DFT results

1. In2TeSe (space group R3m): MACE-MPA-0+D3(BJ) (machine-learned potential) V/N 32.3 Å³ per atom
2. cubic scandium(III) fluoride: DFT-PBEsol V/N 16.3 Å³ per atom; vs observed: volume = 16.15 Å³/atom (300 K, diffraction)